DFT results

| crystal | symmetry | case | method | remark | result | lab value |
|---|---|---|---|---|---|---|
| TiIrBi | F-43m, No. 216 | - | PBEsol | - | computed band gap 0.7 eV | - |
| AgGaSe2 | R-3m, No. 166 | - | HSE03 | - | computed band gap 0.6 eV | AgGaSe2 (I-42d): band gap = 1.7 eV (optical absorption edge) |
| CaPtSiN | P4/nmm, No. 129 | - | r2SCAN | - | formation enthalpy -1.2 eV/atom | - |
| HfPt | P4/nmm, No. 129 | - | WC | - | average volume per atom 18 Å^3/atom | HfPt (Pm-3m): volume = 16.85 Å³/atom (diffraction) |
| SnGe2C | R3m | +2% biaxial strain in the (0001) plane, other dimensions held | HSE06 | - | near-Fermi-level density of states (DOS, window half-width ≈ 0.2 eV) 0.026 states/eV per atom | - |
| PbSc2SnO6 | R3, No. 146 | - | HSE06 | - | B_0 152 GPa | - |
| NdCuP2 | I-4m2, No. 119 | - | PET-OMat-S (machine-learned potential) | - | wavenumber of the lowest-lying optical phonon at the Brillouin zone centre (negative if imaginary) 94.83 cm^-1 | - |
| pyrite-type ZnO2 | - | -4.5% biaxial strain in the (001) plane | LDA | - | direction-averaged optical dielectric constant 4.215; zero-frequency electronic refractive index (directional average) 2.053 | - |
| BaCa2LaCu | P4/mmm, No. 123 | - | MACE-MPA-0 (machine-learned potential) | without LO-TO splitting | maximum zone-center phonon frequency (no LO-TO splitting) 189 cm^-1 | - |
| ScBiS3 | R3c | -0.8% uniaxial strain along [1-100] | PET-OMAD-S (machine-learned potential) | without LO-TO splitting | maximum zone-center phonon frequency (no LO-TO splitting) 331 cm^-1 | - |
| cubic ZnSe | - | +3% uniaxial strain along [001], other dimensions held | GW (G₀W₀@HSE06) | - | computed band gap 2.7 eV | unstrained ZnSe (zincblende, F-43m): band gap = 2.82 eV (direct) |
| KInCl3 | R3, No. 146 | +0.5% biaxial strain in the (0001) plane | AK13 | - | direction-averaged optical dielectric constant 2.720; zero-frequency electronic refractive index (directional average) 1.649 | - |
| AgCuBi | I4mm, No. 107 | - | r2SCAN | - | near-Fermi-level density of states (DOS, window half-width ≈ 0.2 eV) 0.282 states/eV per atom; mean Fermi velocity ⟨v_F⟩ 11.28 10⁵ m/s | - |
| P4Se3O4 | Amm2, No. 38 | - | HSE03 | doubtful: it relaxed to a cell whose proportions differ from the given one's by over 8% | computed band gap 0.0 eV | - |
| Pt2Pd3 | I4/mmm, No. 139 | +1% biaxial strain in the (110) plane | PBEsol | without LO-TO splitting | maximum zone-center phonon frequency (no LO-TO splitting) 208 cm^-1 | - |
| NbTi2 | Fd-3m, No. 227 | on the lattice of NbV2 | HSE06 | - | near-Fermi-level density of states (DOS, window half-width ≈ 0.2 eV) 1.648 states/eV per atom | - |
| KTl2InF4 | Pm, No. 6 | - | PBEsol | - | formation enthalpy -1.9 eV/atom | - |
| CaO2 | Cmcm, No. 63 | - | HSE06+BSE | - | binding energy of the lowest zero-momentum exciton 2.707 eV | - |
| ZrAl2Ga | I4/mmm | - | r2SCAN | - | wavenumber of the lowest-lying optical phonon at the Brillouin zone centre (negative if imaginary) 69.83 cm^-1 | - |
| ScRh2PtB | P4/mmm | on the lattice of ScRh2NiB | r2SCAN | - | near-Fermi-level density of states (DOS, window half-width ≈ 0.2 eV) 0.071 states/eV per atom | - |
| Sb6WO12 | R-3, No. 148 | - | DSH | - | computed band gap 4.3 eV | - |
| ordered ZnS0.25Se0.75 | I-42m, No. 121 | -1% uniaxial strain along [001] | PET-MAD-S 1.6+D3(BJ) (machine-learned potential) | - | average volume per atom 21 Å^3/atom | - |
| W3Ta | Pm-3n | - | r2SCAN | - | bulk resistivity at room temperature 44 μΩ·cm | - |
| Li4SO3H4 | Pm, No. 6 | - | r2SCAN | - | formation enthalpy -1.4 eV/atom | - |